First-principles data

[hybrid DFT (HSE06)] Cu2PdCl4 (Cmce): theoretical direct gap Eg^dir = 1.80 eV, crystal density = 4.37 g/cm³, decomposition energy ΔEd (compound minus competing phases) = 67 meV per atom
[DFT (r2SCAN)] LiAgCr2O4 (P-3m1): crystal density = 5.73 g/cm³, decomposition energy ΔEd (compound minus competing phases) = 3 meV per atom, cohesive energy per atom = 4.89 eV atom⁻¹
[r2SCAN+U] BeCrF6 (R-3): highest magnetic moment on any atom = 1.65 μB, magnetic polarization J = 0.29 T, energy of the lowest non-ferromagnetic order relative to the ferromagnetic state = 3 meV per magnetic atom
[DFT (r2SCAN)] Lu3YMg2Cd2 (P-4m2): K0 = 56 GPa
[DFT (r2SCAN)] CaFeOS (P63mc): highest magnetic moment on any atom = 2.95 μB, magnetic polarization J = 0.00 T, energy of the lowest non-ferromagnetic order relative to the ferromagnetic state = -57 meV per magnetic atom
[DFT (r2SCAN)] Zr2Ti3Si4 (P41212): cell volume per atom = 16.2 Å³ per atom
[r2SCAN+U+rVV10] WBr2Cl2 (Cmmm): magnetization M = 0.00 Bohr magnetons per atom
[hybrid DFT (HSE06)] KAgAu2S2 (P-3m1): theoretical direct gap Eg^dir = 2.19 eV
[DFT (PBE)] Sc2TiCo2 (I4/mmm): highest magnetic moment on any atom = 0.70 μB, magnetic polarization J = 0.00 T, spin polarization ratio at the Fermi energy (absolute value) = 0.0 %, energy of the lowest non-ferromagnetic order relative to the ferromagnetic state = -4 meV per magnetic atom
[hybrid DFT (HSE06)] Rb2MgSiS4 (Fddd): theoretical direct gap Eg^dir = 4.07 eV
[r2SCAN+U] scheelite calcium tungstate: cell volume per atom = 13.0 Å³ per atom [lab value: volume = 13.04 Å³/atom (298 K, diffraction)]
[r2SCAN+rVV10] Mo(OH)3 (P-1): highest magnetic moment on any atom = 1.10 μB, magnetic polarization J = 0.00 T, energy of the lowest non-ferromagnetic order relative to the ferromagnetic state = -116 meV per magnetic atom
[DFT (r2SCAN)] Cs5Mn2O6 (C2/m): cell volume per atom = 24.3 Å³ per atom
[DFT (r2SCAN)] Os4Pt4In2P (P4/mmm): E_form = 0.00 eV atom⁻¹
[DFT (r2SCAN)] Mn2Be17 (C2/m): E_form = -0.06 eV atom⁻¹
[DFT (r2SCAN)] inverse spinel magnesium indium sulfide (Imma): cell volume per atom = 22.2 Å³ per atom [lab value: MgIn2S4 (Fd-3m): volume = 21.80 Å³/atom (diffraction)]